Calculated properties

| crystal | symmetry | case | experiment | theory | V/N [Å³/atom] |
|---|---|---|---|---|---|
| V3W5 | Im-3m, No. 229 | - | - | HSE06 | 14.7 |
| Tl4SbBi3 | P-43m, No. 215 | - | - | HSE06 | 39.9 |
| AlTe | Fm-3m, No. 225 | uniaxial strain ε = -1.5% along [001] | - | SCAN | 24.4 |
| MgGa3 | P4/mmm, No. 123 | - | - | TM | 17.1 |
| NiCu | Pm-3m, No. 221 | - | - | HSE06 | 11.5 |
| ZnSnSb2 | I-42d | +0.75% biaxial strain in the (110) plane | - | r²SCAN | 31.9 |
| TiAs | P63/mmc | at 2.5 GPa | - | PET-MAD-S 1.6 (machine-learned potential) | 16.9 |
| Cu3Ni3Sn2 | Fmmm, No. 69 | - | - | r²SCAN | 13.2 |
| SnHg3ZnTe5 | R3m, No. 160 | - | - | r2SCAN+SOC | 35.7 |
| Ag5Sn | P-62m | +1% biaxial strain in the (0001) plane | - | PBEsol | 17.8 |
| InH3 | Immm | - | - | rev-vdW-DF2 | 12.1 |
| CaOF | C2/m, No. 12 | - | - | SevenNet-0 (machine-learned potential) | 13.4 |
| Zn2GeSiN4 | I-4, No. 82 | (001) in-plane biaxial strain of -3% | - | r²SCAN | 10.5 |
| ScPO4 | Cmmm | - | ScPO4 (I41/amd): volume 10.50 Å³/atom (diffraction) | vdW-DF3-opt2 | 9.7 |
| Ag2MgGeTe4 | I-4, No. 82 | - | - | HSE06 | 32.1 |
| Co8SnGe | C2/m, No. 12 | - | - | MACE-MPA-0 (machine-learned potential) | 13.5 |